When Ba3SrNb2O9 [P63/mmc, No. 194] is calculated with LAK, the orientationally averaged effective hole mass (harmonic average) is 2.511 m₀.

When zinc-blende BP is calculated with PBE, the νH is 0.122, the theoretical Vickers hardness (Hv, empirical model) is 24.52 GPa, the longitudinal wave speed cL in a polycrystal is 11.30 km/s, the S-wave velocity of the polycrystalline material is 7.416 km/s and the θD^el is 1064 K. When it is measured, the Poisson's ratio is 0.19, the Knoop hardness is 3200 kgf/mm², or 31.38 GPa (100 g load) and the Debye temperature is 982 K.

We ran r²SCAN on rock-salt CdO and found that its mean atomic volume is 13.0 Å3/atom. In experiments on it, the volume is 12.95 Å³/atom (diffraction).

When CoCu2Al3 [P4/mmm, No. 123] is calculated with PET-OMat-S (machine-learned potential), the single-crystal elastic constant C44 is 97.04 GPa and the νH is 0.330.

When LaScO3 [P3m1, No. 156] is calculated with PBE (remark: without LO-TO splitting), the top zone-centre optical mode is 566 cm⁻¹.

When WHf3Si4 [Pmm2, No. 25] is calculated with PBE, the average DOS within approximately ±0.2 eV of the Fermi level is 0.523 states/eV per atom.

We ran r²SCAN on SrCaCd4As4 [C2/m] (on the lattice of SrCaCd4Sb4) and found that its average nearest-neighbor distance ⟨dNN⟩ is 2.949 Å and its average distance from the As site to its 7 nearest neighbors is 3.087 Å.

We ran PET-OMat-S (machine-learned potential) on IrRu2Ni [P-6m2, No. 187] and found that its mean atomic volume is 13.4 Å3/atom.

We ran HSE06 on ordered In0.5Ga0.25Al0.25P [P1, No. 1] (P1 ordered phase, 50% dissimilar pairs) (remark: doubtful: it includes the strain energy of another functional's geometry) and found that its energy per atom referenced to the Cm-ordered phase with 46% unlike pairs is -8.520 meV/atom.

When Li16Ta2N8O [R-3, No. 148] (biaxially strained by +1.5% in the (0001) plane) is calculated with PBE, the mean atomic volume is 9.9 Å3/atom.

We ran Tersoff (force field) on 14H-SiC [P3m1, No. 156] (+3% biaxial strain in (0001), no Poisson relaxation) and found that its strain energy Es is 32.58 meV/atom and its half-trace of the in-plane stress tensor (compression negative) is 16.18 GPa.

When ordered Cd0.5Zn0.5Se [P3m1, No. 156] is calculated with LDA, the lowest Γ-point phonon frequency excluding acoustic modes (imaginary reported as negative) is 34.91 cm⁻¹.

When Cs3NiF5 [P4/mbm, No. 127] is calculated with PBE, the mean atomic volume is 23.4 Å3/atom.

When CdHgV2O7 [C2] is calculated with r²SCAN, the calculated smallest valence-to-conduction band gap at the same k-point is 2.698 eV.

We ran MACE-MPA-0 (machine-learned potential) on RuCu2Al6 [I4/mmm, No. 139] (under 3 GPa) and found that its mean atomic volume is 16.0 Å3/atom.

When gamma-InSe [R3m, No. 160] (uniaxial strain ∥ [0001]: +2%) is calculated with optB88-vdW, the strain energy Es is 1.010 meV/atom and the uniaxial normal stress (compression negative) is 0.500 GPa.

We ran PET-OMat-S (machine-learned potential) on RuCoNi2Si8 [P2/m, No. 10] (biaxially strained by -4.5% in the (001) plane) and found that its strain energy Es is 31.06 meV/atom and its half-trace of the in-plane stress tensor (compression negative) is -8.753 GPa.

We ran r²SCAN on H-phase Ti2AlN (biaxially strained by -3% in the (0001) plane) and found that its average DOS within approximately ±0.2 eV of the Fermi level is 0.430 states/eV per atom.

We ran PBEsol on IrCo2 [P-3m1, No. 164] (uniaxial strain ∥ [0001]: -1.2%) (remark: not the ground state) and found that its mean atomic volume is 11.8 Å3/atom.

When In2GaP3 [I-4m2, No. 119] (biaxially strained by -1% in the (110) plane) is calculated with PBEsol, the average electron effective mass is 0.07 m₀.

We ran PBE on Ni6Si4P [P21/m, No. 11] and found that its maximum local spin moment is 0.000 Bohr magnetons.

When Si7C [P-43m, No. 215] (uniaxial strain ∥ [001]: +1%) is calculated with PET-OMAD-S (machine-learned potential), the mean atomic volume is 17.2 Å3/atom.

We ran PET-OMat-S (machine-learned potential) on Ba2AgSb [Fm-3m, No. 225] (shear strain of +1.12% between the [110] and [001] directions) and found that its strain energy Es is 0.191 meV/atom and its τ_shear is 0.155 GPa.

When KLiNb2O6 [R32] (at 16 GPa) is calculated with LDA, the calculated band gap is 2.00 eV.